Within r2SCAN-L, SrIrNi (space group Imma) (uniaxial strain ∥ [100]: +1.6%) is found to have a calculated band gap E_g of 0.00 eV.
Within HSE06 hybrid DFT, Ag4CaBi2 (space group C2/m) is found to have a calculated band gap E_g of 0.00 eV.
Within r2SCAN meta-GGA, Sc4SbTe4 (space group C2/m) (uniaxial strain ∥ [001]: -1%) is found to have a calculated band gap E_g of 0.00 eV.
Within HSE06 hybrid DFT, BaSrScSbO6 (space group R3) is found to have a calculated band gap E_g of 5.58 eV.
CsScO2 (space group R-3m) was studied in r2SCAN0, where its calculated band gap E_g equals 4.66 eV.
Within HSE12s, Yb4SiSe3 (space group Fmmm) is found to have a calculated band gap E_g of 0.00 eV.
Within HSE12s, AuGeSb (space group F-43m) is found to have a calculated band gap E_g of 0.00 eV.
PuPb (space group Cmmm) was studied in HSE06 hybrid DFT, where its calculated band gap E_g equals 0.00 eV.
MnCo4Te6 (space group R-3) (-3% biaxial strain parallel to (0001), zero out-of-plane strain) was studied in HSE06 hybrid DFT (remark: not the ground state), where its calculated band gap E_g equals 0.00 eV.
Within HSE06 hybrid DFT, ordered Al4.5Ga1.5N (space group P-3m1) is found to have a calculated band gap E_g of 0.00 eV.
Tl2ZnF4 (space group I4/mmm) was studied in HSEsol, where its calculated band gap E_g equals 4.77 eV.
Within DFT (PBEsol), RbCdSbCl6 (space group P312) (ε_biax = +2.4% in the (0001) plane) is found to have a calculated band gap E_g of 3.31 eV.
Within HSE06+D3(BJ), Mo2Re2S5TeSe2 (space group Pm) is found to have a calculated band gap E_g of 0.00 eV.
Experiment gives GaS (3-layer polytype, R-3m) a band gap of 2.55 eV (film, room-temperature photoluminescence). Within B3PW91, GaS (space group R-3m) (+1.2% uniaxial strain along [11-20]) is found to have a calculated band gap E_g of 2.82 eV.
Within HSE06+D3(BJ), C4H8N2O4 (space group C2/m) is found to have a calculated band gap E_g of 4.49 eV.
In the lab, CaF2 (Fm-3m) at ambient pressure shows a band gap of 12.0 eV (approximate value). Within WC, calcium difluoride (space group P6_3/mmc) (under 8 GPa pressure) is found to have a calculated band gap E_g of 6.27 eV.
Cu2SiTe3 (space group Cc) was studied in r2SCANh, where its calculated band gap E_g equals 1.01 eV.
TaW3Se8 (space group Pmm2) (ε_biax = -1.6% in the (010) plane) was studied in GFN1-xTB (tight binding), where its calculated band gap E_g equals 0.00 eV.
Ti2FeIr2PdZnGa (space group I2_12_12_1) (uniaxial strain ∥ [100]: +2.4%) was studied in HSE06 hybrid DFT, where its calculated band gap E_g equals 0.00 eV.
TaPt6Sn (space group P4/mmm) (at the lattice parameters of TaPt6Ga) was studied in HSE06 hybrid DFT, where its calculated band gap E_g equals 0.00 eV.
Within DD-RSH-CAM, Mg2Ta2O7 (space group Fd-3m) is found to have a calculated band gap E_g of 5.17 eV.
Within DFT (PBEsol), NaAlSiO4 (space group I-4) is found to have a calculated band gap E_g of 4.88 eV.
Within N12-SX, Ca2WSeO8 (space group P2/c) (+2.25% uniaxial strain along [100], other dimensions held) is found to have a calculated band gap E_g of 5.95 eV.
Pb4Mg2Se5Te (space group P-3m1) (at the lattice parameters of Pb4Cd2Se5Te) was studied in WC, where its calculated band gap E_g equals 0.37 eV.